Simulation summary

Calculations on Cu<sub>4</sub>TiTe<sub>4</sub> (I-42m) (+0.75% uniaxial strain along [110]) with DFT-r2SCAN yield a strain energy of 0.325 meV per atom and a uniaxial tensile stress (negative in compression) of 0.579 GPa.

Calculations on KBr (Cmcm) with MS0 yield an average volume per atom of 45.2 Å³ per atom. As measured, KBr (Fm-3m) has a volume of 35.69 Å³/atom (diffraction).

Calculations on Ba<sub>2</sub>Mg (I4/mmm) with DFT-PBEsol yield an electronic density of states near the Fermi level (within about 0.2 eV) of 1.250 states/eV per atom, a Fermi-surface average of v<sub>F</sub> of 3.302 10⁵ m/s, a modulus of rigidity (Hill average) of 8.66 GPa, a Young's modulus (Voigt–Reuss–Hill average) of 21.10 GPa, a single-crystal elastic constant C11 of 23.09 GPa and a single-crystal elastic constant C12 of 8.29 GPa.

With DFT-HSE06, we obtain for Au<sub>6</sub>In (P4/mmm) (remark: without LO-TO splitting) a highest Γ-point phonon frequency of 143 1/cm.

Calculations on NbCoSi (F-43m) with rSCAN yield a calculated band gap of 1.07 eV.

With DFT-r2SCAN, we obtain for Li<sub>2</sub>GeSe<sub>2</sub>Te (Imm2) (-1.5% biaxial strain in the (001) plane) a lowest zone-centre optic mode frequency (negative when imaginary) of 54.82 1/cm, a relative permittivity ε<sub>r</sub> (electronic contribution, averaged over directions) of 5.789 and a polarization-averaged long-wavelength refractive index of 2.406.

With MS2, we obtain for NiCo<sub>2</sub>Al<sub>3</sub> (P4/mmm) an electronic density of states near the Fermi level (within about 0.2 eV) of 0.556 states/eV per atom.

Calculations on Cs<sub>2</sub>PbBr<sub>4</sub> (C2/m) with DFT-r2SCAN yield an ε(0) of 12.5.

With PET-OMat-S (machine-learned potential), we obtain for Si<sub>3</sub>GeO<sub>8</sub> (Pmmm) a mean phonon thermal conductivity κ<sub>ph</sub> at a temperature of 300 K of 41.42 W/(m·K) and an isotopically pure lattice thermal conductivity κ<sub>pure</sub> at 300 K, averaged over x, y and z of 42.57 W/(m·K).

With DFT-HSE06, we obtain for Cd<sub>2</sub>Zn<sub>3</sub>Se<sub>3</sub>Te<sub>2</sub> (R3m) a calculated band gap of 0.93 eV.

Calculations on CaZnOTe (P63mc) with DFT-HSE06 yield a calculated band gap of 2.55 eV.

With DFT-PBEsol, we obtain for ZrCuIn (P63mc) (on the lattice of ZrAuIn) an electronic density of states near the Fermi level (within about 0.2 eV) of 0.437 states/eV per atom.

With LDA+SOC, we obtain for Nb<sub>2</sub>TiSiC<sub>4</sub> (P3m1) (+3% shear strain between [1-100] and [0001]) a calculated band gap of 0.00 eV.

With DFT-r2SCAN, we obtain for CrC<sub>4</sub> (Pnnm) (on the lattice of CrB4) an electronic density of states near the Fermi level (within about 0.4 eV) of 0.372 states/eV per atom and a highest zone-center phonon frequency of the computed cell of 1464 1/cm.

Calculations on TaNbCu3Al3 (P4mm) (biaxially strained by +3% in the (001) plane) with DFT-HSE06 (remark: without LO-TO splitting) yield a highest Γ-point phonon frequency of 307 1/cm.

Calculations on CoPt<sub>3</sub>Ni<sub>4</sub> (P4/mmm) with PBEsol+SOC yield an electronic density of states near the Fermi level (within about 0.2 eV) of 1.475 states/eV per atom, a largest local spin magnetic moment μ<sub>spin</sub> of 1.800 μ_B and a maximum absolute m<sub>orb</sub> over all atomic sites of 0.078 μ_B.

With PBEsol+SOC, we obtain for PrNiSi (P4/nmm) an electronic density of states near the Fermi level (within about 0.2 eV) of 2.471 states/eV per atom, a largest local spin magnetic moment μ<sub>spin</sub> of 1.918 μ_B and a maximum absolute m<sub>orb</sub> over all atomic sites of 1.463 μ_B.

Calculations on CaAuAs (Amm2) with TM yield a calculated band gap of 0.00 eV.

Calculations on SrLaCu<sub>4</sub>Si<sub>4</sub> (Cmmm) with DFT (LDA) yield an electronic density of states near the Fermi level (within about 0.4 eV) of 0.325 states/eV per atom, a modulus of rigidity (Hill average) of 69.24 GPa, a Young's modulus (Voigt–Reuss–Hill average) of 173.0 GPa, a highest zone-center phonon frequency of the computed cell of 373.2 1/cm, a VRH Poisson's ratio of 0.249 and a longitudinal sound speed in the polycrystalline material of 5.845 km s⁻¹.

Calculations on CaPtAs (P-6m2) (on the lattice of LaPtAs) with DFT-PBEsol yield a ρ(300 K) of 30.5 uOhm cm.

With PET-OMAD-S (machine-learned potential), we obtain for MoNb2N3 (Cm) a lowest zone-centre optic mode frequency (negative when imaginary) of 211.6 1/cm.

Calculations on Bi<sub>4</sub>SeTe<sub>5</sub> (R-3m) (+1.6% uniaxial strain along [1-100], other dimensions held) with rVV10 (remark: without LO-TO splitting) yield a highest Γ-point phonon frequency of 137 1/cm.

Calculations on BiSe2 (P-1) with SCAN+rVV10 yield an average volume per atom of 29.7 Å³ per atom.

With DFT-HSE06, we obtain for PtIrSi (P4/nmm) a lowest zone-centre optic mode frequency (negative when imaginary) of 29.44 1/cm.